1. C54 titanium digermanide [Fddd, #70], -2.25% biaxial strain in the (001) plane: DFT (PBEsol) near-Fermi-level density of states (DOS, window half-width ≈ 0.2 eV) 0.371 states/eV per atom, E_strained − E_unstrained 14.56 meV atom⁻¹, mean in-plane stress σ_∥ (positive = tensile) -6.491 GPa
2. stannite copper zinc germanium sulfide: DFT (PBEsol) effective mass of electrons 0.10 m0
3. orthorhombic Bi2LiNaO6 [Cmmm, #65]: DFT (PBEsol) (remark: doubtful) near-Fermi-level density of states (DOS, window half-width ≈ 0.2 eV) 0.090 states/eV per atom
4. NbTi2MoN4 [P4/mmm], at 6 GPa: DFT (PBEsol) near-Fermi-level density of states (DOS, window half-width ≈ 0.2 eV) 0.519 states/eV per atom
5. tetragonal Co2Cu2AsSb [P4mm, #99]: DFT (PBE) near-Fermi-level density of states (DOS, window half-width ≈ 0.2 eV) 0.763 states/eV per atom, spin polarization near E_F 18.14 %, largest local magnetic moment (spin contribution) 0.241 Bohr magnetons
6. tetragonal NbAs (niobium arsenide) [I41md, #109], +1% biaxial strain in the (001) plane: WC calculated E_g 0.00 eV [experiment: unstrained NbAs (I41md): band gap 0 eV (a metal, no gap)]
7. cubic strontium chloride: GW (G₀W₀@PBE) calculated min. direct gap 7.896 eV [experiment: band gap 7.5 eV (Cl K and L2)]
8. BaSnO2S [P4/mmm]: SevenNet-l3i5 (machine-learned potential) cell volume per atom 18.5 A^3/atom
9. cubic Sr2ZnWO6 (strontium zinc tungstate) [Fm-3m, #225], at 2 GPa: rev-vdW-DF2 cell volume per atom 12.6 A^3/atom [experiment: Sr2ZnWO6 (Fm-3m) at ambient pressure: volume 12.59 Å³/atom (diffraction)]
10. cubic Hg3CdTe4 [P-43m, #215]: DFT (PBEsol) longitudinal sound speed in the polycrystalline material 2.867 km s⁻¹, polycrystalline shear wave velocity 1.375 km s⁻¹, Θ_D (elastic) 141.6 K
11. In5Sn [C2/m], +1.5% biaxial strain in the (010) plane: DFT (PBEsol) cell length a 16.95 angstrom, cell length b 3.351 angstrom, length of lattice vector c 5.667 angstrom, ρ_calc 7.378 g/cm3, mean distance to the closest neighbouring atom 3.281 angstrom, shortest In–X distance (X in the first shell) 3.280 angstrom
12. tetragonal Ru6NbAl [P4/mmm, #123], +1.2% biaxial strain in the (001) plane: PET-OMat-S (machine-learned potential) E_strained − E_unstrained 2.510 meV atom⁻¹, mean in-plane stress σ_∥ (positive = tensile) 2.426 GPa
13. trigonal Ti3CN2 [P-3m1, #164], +1% biaxial strain in the (11-20) plane: DFT (PBE) (remark: doubtful: the k-mesh, or the interpolation on it, may be too coarse) near-Fermi-level density of states (DOS, window half-width ≈ 0.2 eV) 0.398 states/eV per atom
14. rhombohedral Ta8C5 [R-3m, #166]: PET-MAD-S 1.6 (machine-learned potential) single-crystal elastic constant C44 118.2 GPa, isotropic Poisson ratio (VRH) 0.275, longitudinal sound speed in the polycrystalline material 5.293 km s⁻¹, polycrystalline shear wave velocity 2.950 km s⁻¹, Θ_D (elastic) 414.8 K
15. cubic SnNiCu2 [F-43m, #216]: DFT (r2SCAN) (remark: doubtful: it includes the strain energy of another functional's geometry) formation enthalpy -0.02 eV/atom [experiment: SnNiCu2 (alloy, Fm-3m): formation enthalpy -56.39 kJ/mol (298 K, tin solution drop calorimetry)]
16. MnPt6Si [P4/mmm]: DFT (PBEsol) (remark: not the ground state) ρ_calc 17.99 g/cm3, mean distance to the closest neighbouring atom 2.721 angstrom, cell length a 3.869 angstrom, length of lattice vector c 7.729 angstrom, average Mn-site bond length (12 nearest neighbors) 2.747 angstrom
17. trigonal barium disilicide [P-3m1, #164], at 1 GPa: PET-OMAD-S (machine-learned potential) cell volume per atom 24.1 A^3/atom [experiment: BaSi2 (P-3m1) at ambient pressure: volume 25.20 Å³/atom (diffraction)]
18. rhombohedral AlMo4Se8 [R3m, #160]: DFT (PBE) cell volume per atom 20.9 A^3/atom
19. cubic NiCu2Ag [F-43m, #216]: DFT (LDA) cell volume per atom 12.2 A^3/atom
20. trigonal Mn2Pb3Si4O14 [P321, #150]: PBE+U cell length a 8.761 angstrom, length of lattice vector c 4.547 angstrom
21. orthorhombic TiHfGe2 [Pmma, #51], +0.75% biaxial strain in the (001) plane: DFT (PBE) cell length a 7.673 angstrom, cell length b 3.863 angstrom, length of lattice vector c 4.791 angstrom, ρ_calc 8.691 g/cm3, mean distance to the closest neighbouring atom 2.722 angstrom, shortest Hf–X distance (X in the first shell) 2.722 angstrom
22. tetragonal WO3 (tungsten trioxide) [P-421m, #113], +0.5% uniaxial strain along [110]: DFT (r2SCAN) lowest optical-branch frequency at the BZ center (negative for an imaginary mode) -49.06 cm⁻¹
23. rhombohedral GaInSe2 [R3m, #160]: rev-vdW-DF2 (remark: without LO-TO splitting) maximum zone-center phonon frequency (no LO-TO splitting) 258 cm⁻¹
24. rhombohedral PbCO3 (lead carbonate) [R3m, #160]: hybrid DFT (HSE06) calculated min. direct gap 5.044 eV [experiment: PbCO3 (Pnma): band gap 4.4 eV]